DFT results

| Crystal | Space group | measured | Functional | Formation energy [eV atom⁻¹] |
|---|---|---|---|---|
| HfCuGa | P6_3/mmc | - | r2SCAN | -0.4 |
| YScNi | P2_1/m | - | r2SCAN | -0.3 |
| Heusler Ni2HfAl | Fm-3m | formation enthalpy = -232.8 kJ/mol (high-temperature direct synthesis calorimetry) | LDA | -0.7 |
| HfTeO5 | P2_1/c | - | r2SCAN | -2.1 |
| MgHg12 | Im-3 | - | PBEsol | 0.0 |
| BiAsTe3 | P2_1/m | - | optB86b-vdW | -0.1 |
| half-Heusler MgPdSb | - | - | r2SCAN | -0.7 |
| BaCuSi2O6 | I4/mmm | - | r2SCAN | -2.7 |
| V5O6(BO3) | Cmc2_1 | - | r2SCAN+U | -2.5 |
| TiGe2O6 | P4_2/mnm | - | r2SCAN+U+rVV10 | -2.4 |
| MnIn6Bi2 | Amm2 | - | r2SCAN+rVV10 | 0.0 |
| γ-Fe23C6 | - | - | r2SCAN | 0.1 |
| Pt3In7 | Im-3m | - | r2SCAN | -0.5 |
| Ca2HfO4 | Pbam | - | r2SCAN0 | -3.6 |
| Zr2Nb2Rh | I4/mmm | - | r2SCAN | -0.4 |
| Rh4SnSb | Cmcm | - | r2SCAN | -0.3 |
| MgCdO2 | Pna2_1 | - | HSE06 | -1.9 |
| Zn(OH)2 | P212121 | formation enthalpy = -641.9 kJ/mol (single crystal, 298 K) | HSE06+D3 | -1.3 |
| LuPdGa2 | Cmcm | - | r2SCAN | -0.8 |
| Ba3Ag2 | R-3 | - | r2SCAN+rVV10 | -0.2 |
| Ni6ZnSn | P-6m2 | - | r2SCAN | -0.1 |
| TlHClF | Ima2 | - | HSE06+D3 | -1.4 |
| ZnInGeAs3 | Cm | - | r2SCAN+rVV10 | -0.2 |
| KAlTe2 | I4/mcm | - | B3LYP | -1.0 |